DFT results

CsRb2InBr3Cl [Pm] | SCAN+rVV10 | formation energy referenced to the P2/m phases of CsRb2InBr4 and CsRb2InCl4 4.698 meV per atom
Sc2SnC [R-3m] | HSE | calculated bandgap 0.0 eV
Mg2Rh [C2/c] | PET-OMAD-S (machine-learned potential) | compression modulus 86 GPa
ScInS3 [Cmc2_1] | DFT-LDA | formation energy -1.3 eV per atom
Ti3CN2 [I4/mmm] | LAK | DOS near EF (about ±0.2 eV) 0.339 states/eV per atom
Al4N3P [P3m1] | RPA@r²SCAN | formation energy -1.2 eV per atom
alpha-Sn [Fd-3m] | SG4 | mean atomic volume 35 A^3/atom [experimental value: volume = 34.19 Å³/atom (diffraction)]
Ga2BiPO8 [Cmmm] | r²SCAN+D4 (remark: doubtful: the gap is so narrow that the bands may be inverted) | harmonic average of the effective mass of holes over crystal directions 1.707 m₀
ZnIn2SiN4 [I-42m] | HSE | calculated direct gap Eg,dir 2.286 eV
MgZnO2 [P3m1], +1.5% uniaxial strain along [0001] | vdW-DF-cx | strain energy 0.839 meV per atom | uniaxial stress (tension positive) 1.626 GPa
tetradymite-type Bi2Te2Se [R-3m], -1.5% uniaxial strain along [1-100] | PET-OMat-S+D3(BJ) (machine-learned potential) | mean atomic volume 32 A^3/atom
zinc-blende SiGe [F-43m], +1.2% uniaxial strain along [001] | HSE (remark: without LO-TO splitting) | highest-frequency Γ mode without LO–TO splitting 421 cm^-1 [experimental value: Si0.5Ge0.5 (diamond-type random alloy, Fd-3m): highest zone-centre phonon = 490 cm⁻¹ (film, 300 K, Raman scattering)]
Au2HgSnTe4 [I-42m] | GGA-PBEsol | DOS near EF (about ±0.2 eV) 0.165 states/eV per atom | G_Hill 13.81 GPa | Young's modulus (Voigt–Reuss–Hill average) 38.00 GPa | elastic tensor component C11 62.26 GPa | elastic tensor component C12 45.30 GPa | elastic tensor component C13 45.57 GPa
RbSrSbCl6 [P312] | r²SCAN+rVV10 | mean atomic volume 34 A^3/atom
CuGa2AsS2 [I-4m2], +2% uniaxial strain along [100], other dimensions held | PET-MAD-S 1.6+D3(BJ) (machine-learned potential) (remark: without LO-TO splitting) | highest-frequency Γ mode without LO–TO splitting 333 cm^-1
magnesium oxide (MgO), -2% uniaxial strain along [001] | optPBE-vdW | calculated direct gap Eg,dir 4.807 eV [experimental value: unstrained MgO (Fm-3m): band gap = 7.8 eV (direct)]
Sr2H2O2ClBr [P3m1] | r²SCAN | electron effective mass m* 0.40 m₀
SrNiZnGa [R3m], on the lattice of SrAgZnGa | PBEsol+DMFT | largest long-lived d-shell local moment in the paramagnetic state 0.065 μB | max. d-shell μ_inst 0.925 μB | effective mass enhancement 1.163
PdCuSbO [P4/nmm] | r²SCAN | crystallographic density Dx 7.026 g cm⁻³ | average distance from each atom to its closest neighbor 2.312 angstrom | cell parameter a 3.928 angstrom | c 9.426 angstrom | Sb-site bond length averaged over the 5 nearest neighbours 2.662 angstrom
W3Li2 [I4/mmm] | GGA-PBEsol | mean atomic volume 16 A^3/atom
beryllium selenide (BeSe) [P4_2/mnm] | GGA-PBEsol | static dielectric constant ε0 8
Cd4SSe3 [P-4m2] | LAK (remark: doubtful: it includes the strain energy of another functional's geometry) | formation energy -0.8 eV per atom
CdZn4S3Te2 [Imm2] | AM05 | formation energy -0.5 eV per atom
NbW3 [Pm-3n] | RPA@r²SCAN | enthalpy of mixing ΔH_mix with respect to pure Pm-3n tungsten and Pm-3n niobium 82.70 meV per atom
SnGe5C2 [Cmm2] | r²SCAN (remark: without LO-TO splitting) | highest-frequency Γ mode without LO–TO splitting 549 cm^-1
ScZn2SbS6 [R3] | SCAN+rVV10 (remark: doubtful: it includes the strain energy of another functional's geometry) | formation energy -0.8 eV per atom
Zr4Ru [I4/m] | r²SCAN+SOC | calculated bandgap 0.0 eV
BiTlF6 [R-3] | HSE | calculated bandgap 3.6 eV
Sr2H3Br [P-3m1], on the lattice of Ba2H3Br | r²SCAN | lowest zone-center optical phonon frequency (negative if imaginary) 45.31 cm^-1 | mean high-frequency relative permittivity 3.575 | long-wavelength refractive index n∞ averaged over polarisation directions 1.891
Au3Zn2Al [Cmmm] | r²SCAN+D3(BJ)-ATM+SOC | DOS near EF (about ±0.2 eV) 0.208 states/eV per atom
CuSn2 [I4/mcm] | PET-OMAD-S (machine-learned potential) (remark: without LO-TO splitting) | highest-frequency Γ mode without LO–TO splitting 142 cm^-1
NbMo3 [Immm] | HSE | vt (polycrystal) 3.399 km/s | Debye temperature derived from elastic moduli 449.7 K